How well do first-principles methods describe LiInMo2O8 (C2/c)?

### Volume
| source | value | notes |
|---|---|---|
| r2SCAN | 11.43 Å³/atom | calculated |
| r2SCANh | 11.32 Å³/atom | calculated |
| PBEsol | 11.41 Å³/atom | calculated |
| measured | 11.33 Å³/atom | diffraction |